Calculated properties

Within AM05, ScMnGe (P6̄2m) is found to have a magnetic moment of 0.68 μB per atom.
Within MS-PBEl, Heusler MnCo₂Ge (+3% (001) biaxial strain) is found to have a magnetic moment of 1.25 μB per atom. Measurements on unstrained MnCo2Ge (Fm-3m) find a saturation moment per atom of 1.232 μB.
NbFe₄Co (F4̄3m) was studied in rev-vdW-DF2, where its magnetic moment equals 1.20 μB per atom.
BaCaMnO₄ (I4mm) (ε_[001] = +1.5%, uniaxial) was studied in r2SCAN+rVV10, where its magnetic moment equals 0.00 μB per atom.
Within SOGGA11, CrAl3 (I4/mmm) (-1% uniaxial strain along [001]) (remark: not the ground state) is found to have a magnetic moment of 0.45 μB per atom.
double perovskite La₂ZnIrO₆ was studied in r2SCAN, where its magnetic moment equals 0.10 μB per atom.
Within r2SCAN+rVV10, vanadium(IV) telluride (P6₃mc) (0.5 GPa) (remark: doubtful) is found to have a magnetic moment of 0.43 μB per atom.
Fe₂CoMn₃ (P2/m) (fixed Fe₂CoPt₃ cell) was studied in PBEsol, where its magnetic moment equals 2.71 μB per atom.
Within AM05, MnFe₂Al₄ (R3̄m) (20 GPa) (remark: doubtful) is found to have a magnetic moment of 0.31 μB per atom.
ScFeC2 (Amm2) (on the lattice of ErFeC2) was studied in SOGGA11, where its magnetic moment equals 0.19 μB per atom.
Sc2Fe3Ir (R-3m) (spins parallel) was studied in r2SCAN, where its magnetic moment equals 1.10 μB per atom.
C₃₀H₁₅IN₉ (P1) (4 GPa) was studied in LDA, where its magnetic moment equals 0.00 μB per atom.
Within PBEsol, Mg₄ZrTiFe₂Rh₈ (I4/mmm) is found to have a magnetic moment of 0.53 μB per atom.
Within TM, FeNiAs (P6̄2m) is found to have a magnetic moment of 0.63 μB per atom.
SrV₂MoO₈ (C2/m) (under biaxial strain of -2.25% in the (010) plane, other dimensions fixed) was studied in HSE06, where its magnetic moment equals 0.17 μB per atom.
trimanganese silicide (Pm3̄n) (fixed Mo₃Si cell) was studied in LAK, where its magnetic moment equals 2.83 μB per atom.
Within AM05, WCr₂PtC (P4/mmm) (+0.5% (001) biaxial strain) is found to have a magnetic moment of 0.00 μB per atom.
Co3PtCu (R3m) (at 10 GPa) was studied in PBEsol, where its magnetic moment equals 1.05 μB per atom.
Li₂MnZrSe₄ (P2/m) (opposite spins on successive (010) layers) was studied in SOGGA, where its magnetic moment equals 0.00 μB per atom.
HgCoC₄N₄Se₄ (I4̄) (-0.8% (001) biaxial strain) was studied in LDA, where its magnetic moment equals 0.21 μB per atom.
Within MVS, HfCuF6 (R-3) is found to have a magnetic moment of 0.12 μB per atom.
Within HLE17, Mn₂InAl (P4/mmm) (remark: doubtful: the cells may differ in a second way, such as a distortion that only some of them made, so their differences needn't come from the stated change) is found to have a magnetic moment of 1.64 μB per atom.
CrFe₅Al₂ (I4/mmm) (ε_[001] = -1.2%, uniaxial) was studied in r2SCAN (remark: doubtful: it relaxed to a cell whose proportions differ from the given one's by over 8%), where its magnetic moment equals 1.52 μB per atom.
ZrTiCo2 (P42/mmc) was studied in BEEF-vdW, where its magnetic moment equals 0.47 μB per atom.
Within r2SCAN+rVV10, Fe4PtPd (F-43m) (+1% uniaxial strain along [001]) is found to have a magnetic moment of 1.99 μB per atom.
Ir₁₂Co₂Ni (I4/m) (-0.8% (001) biaxial strain) was studied in PBEsol+SOC, where its magnetic moment equals 0.21 μB per atom.
Nb₄W₂CoAl (R3̄m) was studied in r2SCAN, where its magnetic moment equals 0.21 μB per atom.
WTiCo₈Al₂ (P3m1) was studied in HSE06, where its magnetic moment equals 1.18 μB per atom.
Within HSE06, Co₂In₃MnS₈ (R3̄m) is found to have a magnetic moment of 0.71 μB per atom.
Mn₃Ni (P4̄m2) (fixed Mn₃Rh cell) was studied in BEEF-vdW, where its magnetic moment equals 0.00 μB per atom.
iron hemiboride (I4/mcm) (4.5 GPa) was studied in rSCAN, where its magnetic moment equals 1.54 μB per atom. In the lab, Fe2B (I4/mcm) at ambient pressure shows a saturation moment per atom of 1.27 μB (extrapolated to 0 K).
Mg₃HfTi₂Ag₆ (Cmmm) was studied in MS-PBEl, where its magnetic moment equals 0.26 μB per atom.